Computed values

With PBE+D3, we obtain for spinel HgCr2Se4 (remark: D3 may have made this false) a heat of formation of -0.49 eV/atom. Calculations on orthorhombic Gd4GaSbS9 in Aea2, orthorhombic with DFT-LDA yield a heat of formation of -1.65 eV/atom. With BLYP, we obtain for tetragonal PbBrF in P4/nmm, tetragonal (remark: it relaxed far from the starting structure) a heat of formation of -1.74 eV/atom. When ThRh3 (Pm-3m) is measured, the formation enthalpy is -241 kJ/mol (high-temperature direct synthesis calorimetry). Calculations on L12 ThRh3 with LAK yield a heat of formation of -0.76 eV/atom. With r2SCAN+D3, we obtain for Re4Si7 in Cm a heat of formation of -0.47 eV/atom. In experiments on PbSe (Fm-3m), the formation enthalpy is -24.6 kcal/mol, or -0.533 eV/atom (298 K). Calculations on rock-salt PbSe in Fm-3m with DFT-LDA yield a heat of formation of -0.52 eV/atom. With DFT (r2SCAN), we obtain for trigonal SrBi2O6 in P-31m, trigonal a heat of formation of -1.48 eV/atom. Measurements on LaFeO3 (Pnma) find a formation enthalpy of -1351 kJ/mol (compiled experimental thermochemistry). Calculations on orthorhombic LaFeO3 with DFT (PBE) yield a heat of formation of -2.40 eV/atom. Calculations on cubic Fe2GeO4 in Fd-3m, cubic with DFT (PBEsol) yield a heat of formation of -1.28 eV/atom. With hybrid DFT (HSE06), we obtain for cubic perovskite SrGeO3 a heat of formation of -2.27 eV/atom. Measurements on OsO4 (C2/c) find a formation enthalpy of -394.1 kJ/mol (yellow, 298 K). Calculations on OsO4 in C2/c with MS2 yield a heat of formation of -0.90 eV/atom. Experimentally, CrSi (P213) has a formation enthalpy of -15 kcal/mol (298 K). With r2SCANh, we obtain for cubic CrSi in P2_13, cubic a heat of formation of -0.06 eV/atom. Experiment gives RbC8 (Fddd) a formation enthalpy of -48.5 kJ/mol, or -0.0559 eV/atom (from graphite and excess metal). With rVV10, we obtain for stage-1 RbC8 a heat of formation of -0.03 eV/atom. Calculations on CeWO4Cl in Pc with DFT (PBEsol) yield a heat of formation of -2.59 eV/atom. In the lab, MgCu2 (Fd-3m) shows a formation enthalpy of -35.1 kJ/mol (cubic, 298 K). Calculations on C15 MgCu2 with r2SCANh yield a heat of formation of -0.12 eV/atom. With DFT (r2SCAN), we obtain for orthorhombic BaZnOS in Cmcm, orthorhombic a heat of formation of -2.03 eV/atom. With DFT (r2SCAN), we obtain for CsSmCdSe3 in Cmcm a heat of formation of -1.62 eV/atom. With DFT (PBE), we obtain for Heusler Pd2TiSn in Fm-3m, cubic a heat of formation of -0.59 eV/atom. Experimentally, LuC2 (I4/mmm) has a formation enthalpy of -117 kJ/mol (298 K). Calculations on CaC2-type LuC2 in I4/mmm with vdW-DF2 yield a heat of formation of -0.29 eV/atom. Calculations on orthorhombic Ba2GdInSe5 in Cmc2_1, orthorhombic with DFT (PBE) yield a heat of formation of -1.65 eV/atom. Calculations on PrAlO3 in R-3c with SCAN yield a heat of formation of -3.61 eV/atom. Experimentally, Cu3Au (Pm-3m) has a formation enthalpy of -28.45 kJ/mol (quoted from Orr). With optB88-vdW, we obtain for L12 Cu3Au a heat of formation of -0.04 eV/atom. With hybrid DFT (HSE06), we obtain for BaNd2ZnO5 in I4/mcm a heat of formation of -2.85 eV/atom. Experimentally, NbCr2 (Fd-3m) has a formation enthalpy of -5 kcal/mol (298 K). Calculations on C15 NbCr2 in Fd-3m with HSEsol yield a heat of formation of 0.58 eV/atom.